Ni2In-type NiMnGe(11-20) slab, 8.2 Å thin film by LDA -> density of states within about 0.2 eV of the Fermi level 0.839 states/eV per atom, spin polarisation near the Fermi level -28.03 %, largest spin moment on one atom 2.998 μB
orthorhombic NiFe7B4 (Amm2) by GGA-PBE -> net magnetic moment 1.11 μB/atom
CoNiGeSi (P21) by GGA-PBEsol -> formation energy -0.43 eV/atom
TiSiO4 (Cmmm), (100) surface, 9.4 Å film by GGA-PBEsol (remark: doubtful: it includes the strain energy of another functional's geometry) -> surface energy 0.91 J/m2
tetragonal MoAs2 (I4/mmm) by PBE+D3(BJ) -> density of states within about 0.4 eV of the Fermi level 0.643 states/eV per atom
Cu, Ni(Cu), sublattice concentration 1/27 by GGA-PBEsol (remark: doubtful) -> substitution energy 0.04 eV
wurtzite BN by LDA -> calculated band gap 4.98 eV; vs experiment: BN (hexagonal, P63/mmc): band gap 6.4 eV (approximate)
Ti2ZrSnO8 (I-4) by rigid-ion Morse (force field) -> shear modulus (Hill average) 60.32 GPa, Young's modulus (Hill average) 162.2 GPa, highest zone-centre vibration of the computed cell 857.0 cm⁻¹
orthorhombic ordered Sn0.75Ge0.25O2 (Immm), As(O) (site 3 of 3), sublattice concentration 1/16 by GGA-PBEsol (remark: doubtful) -> substitution energy 6.33 eV
monoclinic Y2ScLuO6 (Cm) by GGA-PBEsol -> formation energy -3.52 eV/atom
monoclinic Al4GeO8 (C2/m), Cd(Al) (6-fold site), sublattice concentration 1/8 by PBE+D3(BJ) (remark: doubtful: the moment doesn't fit the electron count, so bands are partly filled on this k-mesh) -> net spin moment of the cell 0.506 μB, largest spin moment on one atom 0.135 μB
cubic Ag2O (Pn-3m), (111) surface, 10.9 Å film by LDA -> calculated band gap 0.39 eV; vs experiment: bulk Ag2O (Pn-3m): band gap 1.4 eV (direct, approximate)
orthorhombic W2Ti(100) slab (Fmmm), 9.5 Å thin film by GGA-PBE -> density of states within about 0.2 eV of the Fermi level 1.185 states/eV per atom
rhombohedral GaAlScInO6 (R3) by GGA-PBE -> volume 11.0 Å³/atom
In4Se3S (Pm) by optB86b-vdW -> mean electron effective mass 0.18 m_e
Li2AuCd (Fm-3m), neutral Au-on-Li antisite, 32-atom cell by GGA-PBEsol -> density of states within about 0.4 eV of the Fermi level 0.276 states/eV per atom
Hf2Zr2CN3 (P-3m1), neutral N-on-C antisite, 32-atom cell by GGA-PBEsol -> mean outward shift of the defect site's first shell of neighbours 0.001 Å, largest shift of a host atom 0.025 Å
tetragonal ordered Sn0.5Ge0.5S2 (I-4) by PET-OMat-S (machine-learned potential) -> formation energy -0.33 eV/atom
rock salt InN(001) slab (Fm-3m), 11.6 Å thin film by GGA-PBEsol -> surface energy 0.93 J/m2
trigonal AlGa2P3 (P3m1), Pb(Ga) (site 3 of 4), sublattice concentration 1/12 by GGA-PBEsol -> calculated widest gap near the Fermi level 0.855 eV, calculated gap between filled and empty levels 0.000 eV
rhombohedral WSSe (R3m), free-standing 2D crystal, 2L by HSE06@PBE -> calculated band gap 1.56 eV; vs experiment: WSSe (R3m): optical gap 1.84 eV (film, 1 layer, photoluminescence band centre)
monoclinic TaAlO4 (C2/m), neutral Ta(Al), supercell of 36 atoms by GGA-PBEsol -> calculated widest gap near the Fermi level 2.920 eV, calculated gap between filled and empty levels 0.795 eV
rhombohedral NiPtSe2 (R3m), free-standing 2D crystal, 4L by LDA (remark: doubtful) -> work function 5.27 eV
MnP-type NiGe(100) slab, 5.3 Å thin film by PW91 -> density of states within about 0.2 eV of the Fermi level 0.624 states/eV per atom